Computed values

According to PBE, VWMoSi6 (space group Fmm2) has a computed energy gap of 0.00 eV.
At the PBE level, Y4N3F3 (space group P2/m, #10) shows a formation energy of -2.38 eV atom⁻¹.
At the PBE level, CsAuAgCl3 (space group Ama2, #40) ((001) in-plane biaxial strain of +1.2%) shows a distance from gold to the furthest atom in its first coordination sphere of 2.331 Å and a (001) out-of-plane strain of -0.253 %.
At the rigid-ion Morse (force field) level, SnGe2SiO8 (space group Cmmm, #65) (uniaxially strained by -1% along [100]) shows a mean atomic volume of 9.7 Å³/atom.
According to PBE, NbWS4 (space group P-6m2) (+0.5% biaxial strain in the (0001) plane) has an electronic density of states near the Fermi level (within about 0.2 eV) of 0.427 states/eV per atom.
At the PBEsol level, Ga3AlN4 (space group Cm, #8) ((001) in-plane biaxial strain of -1%) shows a computed energy gap of 2.32 eV. In experiments on Ga3AlN4 (alloy, P63mc), the band gap is 3.95 eV (film, 106 nm, 300 K, spectroscopic ellipsometry).
According to MACE-MPA-0 (machine-learned potential), Ni4In3Al3 (space group P2/m) (+2.4% uniaxial strain along [100], other dimensions held) has a strain energy per atom of 5.877 meV per atom and a stress along the uniaxial loading direction (positive for tension) of 4.663 GPa.
At the r2SCAN level, BaSr2Cr2O7 (space group I4/mmm, #139) shows a computed band gap on the k-point mesh, which may exceed the true gap (0 if below 0.1 eV) of 0.00 eV.
According to PBE, Zr10Al3As3 (space group P-62m, #189) has a formation energy of -0.71 eV atom⁻¹.
According to PBE, RuNiAl2 (space group P4mm, #99) has a lattice constant a of 2.999 Å, a unit-cell parameter c of 17.20 Å, a crystal density of 6.880 g/cm^3, a nearest-neighbor distance averaged over all atoms of 2.543 Å, a shortest bond length from Ru to its first coordination sphere of 2.538 Å and a distance from ruthenium to the furthest atom in its first coordination sphere of 3.052 Å.
At the SCAN level, Ta4Ge3C (space group P-43m, #215) shows a mean atomic volume of 20.7 Å³/atom.
According to PBE, CaZnCo2Al8 (space group Cmmm, #65) has a mean atomic volume of 17.2 Å³/atom.
At the BKS (force field) level, quartz (SiO2) (space group P3_221, #154) ((0001) in-plane biaxial strain of -1%) shows a lowest ω_opt(Γ) (< 0 if imaginary) of 174.3 cm-1.
At the PET-OMat-S (machine-learned potential) level, Chevrel phase Mo6InS8 ((0001) in-plane biaxial strain of -0.75%) shows a mean atomic volume of 18.7 Å³/atom.
According to GFN1-xTB (tight binding), SiC (space group P-6m2) (+2.4% biaxial strain in the (0001) plane) has a lowest ω_opt(Γ) (< 0 if imaginary) of 11.70 cm-1.
At the rev-vdW-DF2 level, Ge2PbC3 (space group P3m1, #156) shows a crystal density of 7.459 g/cm^3, a nearest-neighbor distance averaged over all atoms of 1.963 Å, a lattice constant a of 2.997 Å, a unit-cell parameter c of 11.12 Å and a mean distance between the Pb site and its first-shell neighbors of 2.441 Å.
At the CHGNet 0.3.0 (machine-learned potential) level, Pb6S5Se (space group P-3m1, #164) ((0001) in-plane biaxial strain of +3%) shows a strain energy per atom of 4.184 meV per atom and an average of the two in-plane principal stresses (tension taken as positive) of 0.795 GPa.
According to SevenNet-l3i5 (machine-learned potential), CdInScO4 (space group R3m, #160) has a formation energy of -2.06 eV atom⁻¹.
At the r2SCAN level, V3Al2N (space group P4_132, #213) ((001) in-plane biaxial strain of +2%) shows a computed energy gap of 0.00 eV.
At the RPBE level, K4ZnP2 (space group C222_1, #20) ((001) in-plane biaxial strain of +3%) shows a computed smallest valence-to-conduction band gap at the same k-point of 1.216 eV.
According to LDA, TiTa2Si6 (space group C222, #21) (uniaxially strained by -3% along [010]) has an electronic density of states near the Fermi level (within about 0.2 eV) of 0.221 states/eV per atom, a strain energy per atom of 16.06 meV per atom and a stress along the uniaxial loading direction (positive for tension) of -12.89 GPa.
According to PBEsol, CsLiMoS4 (space group F-43m, #216) has a formation energy of -0.78 eV atom⁻¹.
At the CHGNet 0.3.0 (machine-learned potential) level, Na2RuO3 (space group C2/m) shows a mean atomic volume of 11.6 Å³/atom. Experimentally, Na2RuO3 (C2/c) has a volume of 11.30 Å³/atom (diffraction).
According to BLYP, GeTiO4 (space group Cmmm) has a mean atomic volume of 10.7 Å³/atom.